Computed values

We ran DFT-HSE06 on Sr2Au4AgZn3 (No. 115) and found that its electronic DOS in a window of about ±0.4 eV centered on the Fermi energy is 0.326 states/eV per atom.

We ran DFT (LDA) on a sheet of KC2N5H4O6 (P1) (2 layers) (remark: doubtful) and found that its conduction band minimum below the vacuum level is 4.02 eV.

We ran DFT-PBEsol on Mo2AsS2 (010) (No. 11) (9.5 Å film) and found that its surface energy per unit area is 1.42 J/m^2.

We ran BEEF-vdW on Tb2BiO2 (I4/mmm) and found that its electronic DOS in a window of about ±0.2 eV centered on the Fermi energy is 1.382 states/eV per atom, its near-EF spin polarization is -91.18 % and its largest local spin magnetic moment μ_spin is 5.730 μ_B.

When La2WN4 (010) (No. 70) (5.3 Å film) is calculated with HISS (remark: doubtful: it includes the strain energy of another functional's geometry), the surface energy per unit area is 1.22 J/m^2.

We ran DFT-PBEsol on NaLiNiO2 (No. 156) and found that its theoretical electronic band gap is 0.00 eV.

When a neutral Ag vacancy in AgCu2I4 (I-4) (35-atom cell, from the pure elements) is calculated with DFT (LDA) (remark: doubtful: it includes the strain energy of another functional's geometry), the formation energy is 0.75 eV.

When the (100) surface of RbCuF3 (I4/mcm) (5.9 Å film) is calculated with r²SCAN+SOC (remark: doubtful: it includes the strain energy of another functional's geometry), the surface energy per unit area is 0.39 J/m^2.

When a neutral Ir vacancy (next to 4 Ga, 4 Ir and 4 Mn) in Mn3Ir4Ga (Pmmm) (32-atom cell) is calculated with DFT-PBEsol (remark: doubtful), the mean outward displacement of first-shell atoms from the defect site is -0.025 Å and the maximum host-atom displacement is 0.081 Å.

When Ge substituting for Sn in Sn2TiO4 (P42/mbc) (1 in 8) is calculated with GLLB-SC, the theoretical width of the largest electronic gap close to EF is 1.898 eV and the theoretical energy of the lowest unoccupied state relative to the highest occupied state is 1.898 eV. Experiment gives undoped Sn2TiO4 (P42/mbc) a band gap of 1.5 eV (powder, surface photovoltage spectroscopy).

When H substituting for O (site 1 of 2) in CdBi2PbO6 (R3) (1 in 24) is calculated with DFT-HSE06 (remark: doubtful: the cells may differ in a second way, such as a distortion that only some of them made, so their differences needn't come from the stated change), the theoretical width of the largest electronic gap close to EF is 1.010 eV and the theoretical energy of the lowest unoccupied state relative to the highest occupied state is 1.010 eV.

When a neutral Pd vacancy (V_Pd) (11-fold site) in Pd8As2P (No. 2) (33-atom cell, from the pure elements) is calculated with DFT-PBEsol, the formation energy is 0.46 eV.

When Pd3InSn (No. 12) is calculated with DFT-HSE06 (remark: doubtful: it includes the strain energy of another functional's geometry), the E_form is -0.66 eV/atom.

When a neutral O vacancy (Vac_O) (next to 2 Hf) in Ba3Hf2VO9 (No. 164) (30-atom cell) is calculated with DFT-HSE06 (remark: doubtful), the electronic DOS in a window of about ±0.4 eV centered on the Fermi energy is 0.129 states/eV per atom.

We ran DFT-HSE06 on Ga7As5Sb2 (No. 1) and found that its a-axis length is 4.113 Å, its unit-cell edge length b is 7.112 Å and its c-axis length is 12.34 Å.

When Al substituting for Si (site 1 of 4) in HfW2TiSi4 (Pm) (1 in 16) is calculated with DFT (LDA) (remark: doubtful: it includes the strain energy of another functional's geometry), the ΔE_sub is 0.77 eV.

When BeZn3S2Se2 (11-20) (No. 160) (3.8 Å film) is calculated with DFT-HSE06, the ionization potential (IP) is 6.80 eV.

When ordered Ga0.75Al0.25As (No. 115) is calculated with DFT-HSE06, the theoretical width of the largest electronic gap close to EF is 1.667 eV and the theoretical energy of the lowest unoccupied state relative to the highest occupied state is 1.667 eV. When Ga0.75Al0.25As (alloy, F-43m) is measured, the band gap is 1.81 eV (film, 300 K, direct, reflectivity).

We ran r²SCAN+rVV10 on a Sb-for-Si substitution (Sb_Si) (4-fold site) in Zr2NiSi2 (No. 12) (1 in 12) and found that its electronic DOS in a window of about ±0.4 eV centered on the Fermi energy is 0.517 states/eV per atom.

We ran DFT-HSE06 on YWN3 (010) (No. 26) (17.7 Å film) and found that its theoretical lowest direct band-gap energy E_dir is 2.667 eV.

When InGaAl2N4 (No. 12) is calculated with MGGAC, the theoretical lowest direct band-gap energy E_dir is 3.402 eV.

We ran r²SCAN+D3(BJ) on an atomically thin sheet of ordered HfS0.5Se1.5 (No. 10) (2 layers) and found that its conduction band minimum below the vacuum level is 5.06 eV.

We ran DFT-HSE06 on Hf2PdSi2 (100) (No. 12) (13.4 Å film) and found that its theoretical electronic band gap is 0.00 eV.

When a thin film exposing the (010) face of SrAg2In5 (about 12 Å thick (on the ordered crystal's own axes), with Ga for the outermost In) is calculated with DFT-HSE06, the theoretical electronic band gap is 0.00 eV.

We ran HSE12 on Zn3SeTe2 (10-10) (No. 186) (3.6 Å film) and found that its theoretical electronic band gap is 3.14 eV.

When ilmenite-type NaMnCl3 (10-11) (5.4 Å film) is calculated with r²SCAN+rVV10 (remark: doubtful: the result may have an error that comes from the set-up or the analysis), the largest local spin magnetic moment μ_spin is 4.473 μ_B.

When the (100) surface of BeCdSe2 (Pmn21) (9.7 Å film) is calculated with DFT-HSE06, the surface energy per unit area is 0.28 J/m^2.

We ran DFT-HSE06 on a C-for-N substitution (C_N) (3-fold site) in a sheet of W2N3 (1 in 21) (remark: doubtful: the cell isn't fully relaxed) and found that its electronic DOS in a window of about ±0.4 eV centered on the Fermi energy is 0.260 states/eV per atom.

When I substituting for S in 1T-TiS2 (P-3m1) (1 in 18) is calculated with r²SCAN+D3(BJ), the a-axis length is 3.426 Å, the c-axis length is 5.887 Å, the mean dopant–neighbour distance over the 3 closest atoms is 2.819 Å and the change in average atomic volume is 4.743 %.

When Zr3TiMoC5 (No. 8) is calculated with HSEsol, the electronic DOS in a window of about ±0.4 eV centered on the Fermi energy is 0.175 states/eV per atom.

We ran WC on a La-for-Ba substitution (La_Ba) in Ba2Au3AgGa4 (No. 21) (1 in 6) (remark: doubtful: it includes the strain energy of another functional's geometry) and found that its ΔE_sub is -0.25 eV.

When the (110) surface of V10Co (C2/m) (7.7 Å film) is calculated with OFR2, the work function Φ is 4.00 eV.